BaPbLa$_2$Ga$_2$O$_8$ (P2$_1$), (111) surface plane by r²SCAN -> E$_{surf}$ 0.98 J/m^2
GdB$_3$O$_6$ (P$\bar{1}$) by HSE -> volume 11.7 A^3/atom [lab value: GdB3O6 (C2/c): volume 9.81 Å³/atom (diffraction)]
Ba$_6$HfO$_8$ (Fm$\bar{3}$m) by r²SCAN -> r2SCAN-BTE phonon thermal conductivity at 300 K, maximised over all directions 1.84 W m⁻¹ K⁻¹
Gd$_2$Si$_2$O$_7$ (P$\bar{1}$) by r²SCAN -> lowest zone-centre optical mode frequency 43 cm^-1
Ag2FeSnS4 (I-4), (213) surface by r²SCAN (remark: may be polar) -> E$_{surf}$ 0.42 J/m^2
BeSb$_2$ (P4$_1$2$_1$2) by r²SCAN -> ΔE$_f$ 0.01 eV/atom
Zr$_2$GaN (P6$_3$/mmc) by r²SCAN, from the Fermi surface -> mean intraband plasma frequency 3.93 eV
ScAlO3 (C2/m) by HSE (remark: with a line 90% as strong at 646 cm⁻¹) -> wavenumber of the most intense infrared band (HSE06) 453 cm^-1
BaZnOS (Cmcm) by HSE -> calculated band gap 3.41 eV [lab value: band gap 3.9 eV (powder, diffuse reflectance)]
CoGe (P$\bar{6}$2m) by phonons alone in PBEsol, at 300 K -> electron mean free path at 300 K 19.1 nm
Be3GaAsTe3 (P3m1) by r²SCAN+rVV10 -> calculated density 5.12 g cm⁻³, E$_{coh}$ 3.60 eV/atom
BeCl2 (Pa-3), (110) surface by r²SCAN -> IP 7.01 eV
Ti$_3$Re$_2$Ge$_3$ (P6$_3$/mcm) by GGA-PBEsol -> calculated band gap 0.00 eV
LaCo$_4$Sn$_3$Sb$_9$ (R3), temperature: 300, bands: hse06, carriers: electrons, doping: 19 by strained cells' levels (r²SCAN, without spin-orbit coupling) -> deformation potential constant E$_1$ for electrons 1.6 eV
IrBe (P-6m2) by r²SCAN -> net magnetic moment μ 0.00 μB per atom
osarsite (OsAsS) (P21/c) by r²SCAN+rVV10 -> ΔE$_f$ -0.41 eV/atom
Cd$_4$SeS$_3$ (I$\bar{4}$2m), (001) surface plane by r²SCAN -> E$_{surf}$ 0.58 J/m^2
Mg3Al3N5 (R3m) by DD-RSH-CAM -> calculated band gap 4.10 eV
RbKBa$_2$Ti$_2$Nb$_2$O$_{12}$ (Pm) by r²SCAN -> max. k_t² 52.9 %, maximum longitudinal piezoelectric stress coefficient 6.40 C/m2, maximum e$_{31}$,f 18.13 C/m2, maximum longitudinal piezoelectric voltage coefficient 144.3 mV m/N, highest thin-film figure of merit for energy harvesting (e31,f²/ε) 169.3 GPa, piezoelectric d coefficient for hydrostatic loading 24.3 pC/N
KBe$_4$As$_3$ (P4/mmm), (001) surface plane by r²SCAN (remark: may be polar) -> E$_{surf}$ 1.01 J/m^2
GaAsO$_4$ (Cmmm), (100) surface plane by r²SCAN -> IP 8.00 eV
KTmS$_2$ (R$\bar{3}$m) by HSE (remark: 4f levels left out) -> calculated E$_g$ (direct) 4.15 eV
Li$_5$Mg$_2$AlP$_4$ (I$\bar{4}$2m) by r²SCAN -> net magnetic moment μ 0.00 μB per atom
α-Ti$_3$SiC$_2$ by r²SCAN -> r2SCAN resistivity of a square wire of width 8 nm at 300 K 33.0 micro-ohm cm